Calculated properties

## Rh, thin (111)-oriented layer, about 9 Å thick, with Pt for the outermost Rh
revPBE results
mean density of states in a window of roughly ±0.2 eV centred on EF: 1.649 states/eV per atom

## chalcopyrite CuAlS2
PBE results
computed bandgap energy: 1.8 eV
measured: band gap = 3.5 eV (optical absorption and thermoreflectance)

## Bi3V3N8 (Pm, monoclinic), neutral native vanadium interstitial, 28-atom cell
PBE results
total spin moment ms of the cell: 0.999 Bohr magnetons
largest atomic spin magnetic moment: 0.395 Bohr magnetons

## K2HCl (11-20) (R-3m, rhombohedral), 4.3 Å film
PBE results
E_surf: 0.2 J/m^2

## K2TlIn (F-43m), (110) surface, 5.8 Å film
PBE results
remark: doubtful
mean density of states in a window of roughly ±0.2 eV centred on EF: 0.491 states/eV per atom

## BeZn2S3 (11-20) (P3m1, trigonal), 5.5 Å film
HSE06@PBE results
conduction band minimum below the vacuum level: 3.4 eV

## LiBGeO4 (I-4, tetragonal), Hg atom occupying a Li lattice site, under -1.2% of biaxial strain in the (001) plane, 1 in 8
PBEsol results
unit cell dimension a: 4.456 Å
c-axis lattice parameter: 7.151 Å
mean distance between the dopant and its 4 nearest neighbours: 2.283 Å
volume change per atom: 2.391 %

## K2AgAuO4 (P-1, triclinic)
PBEsol results
computed bandgap energy: 0.2 eV

## MgAg2La (110) (Fm-3m, cubic), 5.0 Å film
r2SCAN+D4 results
mean density of states in a window of roughly ±0.2 eV centred on EF: 0.802 states/eV per atom

## WVO4 (Pmn2_1, orthorhombic)
PBE results
unit cell dimension a: 2.835 Å
b: 9.539 Å
c-axis lattice parameter: 4.788 Å
density: 7.664 g/cc
avg. NN distance rNN: 1.936 Å
average bond length from W to its 6 closest atoms: 2.011 Å

## ordered In0.5Al0.5P0.5Sb0.5 (R3m, rhombohedral), neutral antisite In on the Al sublattice, 28-atom cell, from the pure elements
PET-OMAD-S (machine-learned potential) results
energy of formation: 0.2 eV

## Pd4S (P-421c), P substituting for S, 1 in 8
PBE results
mean density of states in a window of roughly ±0.4 eV centred on EF: 0.614 states/eV per atom

## ordered In0.5Al0.5As (11-20) (P3m1, trigonal), 4.1 Å film
PBEsol results
IP: 5.6 eV

## WPtPd (100) (Imm2, orthorhombic), 6.9 Å film
EAM (force field) results
E_surf: 2.3 J/m^2

## ordered W0.75Mo0.25Si2 (P2/m, monoclinic)
LDA results
mean density of states in a window of roughly ±0.4 eV centred on EF: 0.125 states/eV per atom

## ordered In0.2Ga0.6Al0.2As (Imm2, orthorhombic)
PBE results
average volume per atom: 25 A^3/atom

## zinc-blende GaAs (110), 8.2 Å film
r2SCAN results
conduction band minimum below the vacuum level: 3.9 eV
measured: electron affinity = 4.07 eV (single crystal, (110) face, photoelectric threshold minus gap)

## MgSn2O3 (C2/m), sheet, 1 layer
PBE+D3 results
conduction band minimum below the vacuum level: 2.1 eV

## Ge3Si3N8 (R3), neutral N vacancy (next to 1 Ge and 2 Si), 28-atom cell
PBE0@PBE results
remark: doubtful
computed maximum gap around the Fermi energy: 1.729 eV

## Al2O3 (R3m, rhombohedral)
PBE results
average volume per atom: 9 A^3/atom
measured: Al2O3 (R-3c): volume = 8.47 Å³/atom (diffraction)

## ordered In0.5Al0.5P0.75As0.25 (Cm, monoclinic)
PBE results
average bond length from In to its 4 closest atoms: 2.566 Å

## NaCoOTe (R3m), (11-20) surface, 4.9 Å film
SevenNet-l3i5 (machine-learned potential) results
remark: doubtful: the cells may differ in a second way, such as a distortion that only some of them made, so their differences needn't come from the stated change
E_surf: 0.1 J/m^2

## ZrVSi (P4/nmm), (100) surface, 3.7 Å film
PBE results
avg. NN distance rNN: 2.541 Å
slab thickness d between the centres of the outermost atoms: 1.865 Å
shortest interatomic distance d_min: 2.471 Å

## Cu6GaSn (P-6m2, hexagonal), Hg atom occupying a Ga lattice site, 1 in 6
r2SCAN results
unit cell dimension a: 5.355 Å
c-axis lattice parameter: 4.263 Å
mean distance between the dopant and its 12 nearest neighbours: 2.741 Å
volume change per atom: 0.953 %